DFT results

1. LiSrBS3 (space group Pnma): HSE06 calculated bandgap 3.42 eV
2. Ti3Sn7O20 (space group No. 65): DD-r2SCANH with spin-orbit coupling calculated bandgap 4.41 eV
3. hafnium tungstate (HfW2O8) (space group No. 15): HSE06 calculated bandgap 4.79 eV
4. MgCdZn2S4 (space group I-42m): r2SCAN calculated bandgap 2.62 eV
5. GaAsF6 (space group No. 148): HSE06 calculated bandgap 5.48 eV
6. Zn3Al2SeS5 (space group No. 146): HSE06 calculated bandgap 3.38 eV
7. AuIn2 (space group Fm-3m): r2SCAN calculated bandgap 0.00 eV [measured: band gap 0 eV (a metal, no gap)]
8. CuCd2AlS4 (space group Cm): HSE06 calculated bandgap 1.67 eV